DFT results

Measurements on MnAlGe (P4/nmm) find a volume of 15.15 Å³/atom (diffraction). Within SevenNet-l3i5 (machine-learned potential), Cu2Sb-type manganese aluminum germanide is found to have a cell volume per atom of 14.9 Å3/atom.
barium tungstate (space group I41/amd) was studied in DFT (PBE), where its cell volume per atom equals 19.8 Å3/atom.
Within rigid-ion Morse (force field), GeO4Sn (space group Cmmm) is found to have a cell volume per atom of 10.6 Å3/atom.
Within DFT (PBEsol), Rb2SnClI5 (space group I4mm) is found to have a cell volume per atom of 40.4 Å3/atom.
Within PET-MAD-S 1.6 (machine-learned potential), dititanium carbide (space group R-3m) is found to have a cell volume per atom of 13.3 Å3/atom.
Within SevenNet-0 (machine-learned potential), Al3CdGaMgO8 (space group R3m) is found to have a cell volume per atom of 10.6 Å3/atom.
Measurements on As2HgK4 (R-3m) find a volume of 37.93 Å³/atom (diffraction). As2HgK4 (space group R-3m) was studied in DFT (PBEsol), where its cell volume per atom equals 37.3 Å3/atom.
When SiO2 (P3221) is measured, the volume is 12.55 Å³/atom (diffraction). Within non-SCC DFTB (tight binding), beta-cristobalite silica (space group I-42d) is found to have a cell volume per atom of 14.1 Å3/atom.